Simulation summary

cubic Cu₂O (cuprous oxide) in Pn3̄m, #224, -1.2% biaxial strain in the (001) plane by DFT (LDA) → volume 12.2 Å³ per atom [expt.: unstrained Cu2O (Pn-3m): volume 12.96 Å³/atom (diffraction)]
NiAs-type AuSn, -2% uniaxial strain along [1-100] by DFT (PBE) → volume 23.8 Å³ per atom [expt.: unstrained AuSn (P63/mmc): volume 22.35 Å³/atom (diffraction)]
tetragonal GaSe (gallium selenide) in I4/mcm, #140, +2.4% uniaxial strain along [110] by DFT (PBEsol) → volume 22.6 Å³ per atom [expt.: unstrained GaSe (P63/mmc): volume 24.24 Å³/atom (diffraction)]
InVN2Cl2 in Cm, -1% biaxial strain in the (100) plane by PBE+D3(BJ) → volume 18.5 Å³ per atom
rutile vanadium dioxide, no spin by DFT (PBEsol) → volume 9.6 Å³ per atom [expt.: VO2 (P42/mnm): volume 9.77 Å³/atom (diffraction)]
hexagonal MoCrAlC in P6₃mc, #186 by DFT (r2SCAN) → volume 12.1 Å³ per atom
hcp niobium in P6₃/mmc, #194 by DFT (PBE) → volume 18.9 Å³ per atom [expt.: Nb (Im-3m): volume 18.56 Å³/atom (diffraction)]
orthorhombic ZrSi₃O₈ in Cmmm, #65 by DFT (LDA) → volume 8.8 Å³ per atom
A15 Nb₃Si in Pm3̄n, #223 by PET-OMat-S (machine-learned potential) → volume 16.8 Å³ per atom [expt.: Nb3Si (Pm-3m): volume 18.79 Å³/atom (diffraction)]
tetragonal Pb₂CdH₆ in I4/mmm, #139 by DFT (PBEsol) → volume 12.1 Å³ per atom
cubic Au₄InAs in F4̄3m, #216 by MACE-MPA-0 (machine-learned potential) → volume 20.5 Å³ per atom
SiGe in Cm by GFN1-xTB (tight binding) → volume 23.1 Å³ per atom
SrSnTi2Se6 in P4/mmm, at 3 GPa by PET-OMAD-S (machine-learned potential) → volume 23.0 Å³ per atom
tetragonal LiSc₂Ga₂ in P4/mbm, #127, -1.2% biaxial strain in the (100) plane by DFT (PBE) → volume 19.2 Å³ per atom
trigonal TaSi₃C₄ in P3m1, #156, -0.8% uniaxial strain along [0001] by PET-MAD-S 1.6 (machine-learned potential) → volume 11.2 Å³ per atom
PbMgS2 in R3m by DFT (LDA) → volume 26.9 Å³ per atom